Calculated properties

Q: What does rVV10 give for WSSe (P-6m2, no. 187)?
A: The theoretical bandgap is 0.82 eV.
In experiments on WSSe (P3m1), the optical gap is 1.84 eV (film, 1 layer, photoluminescence band centre).

Q: What does GGA-PBEsol give for MnCo3PbGa3 (R3, no. 146) ((0001) biaxial strain, ε = +1%)?
A: The ε⊥ (normal to the (0001) plane) is -1.212 %.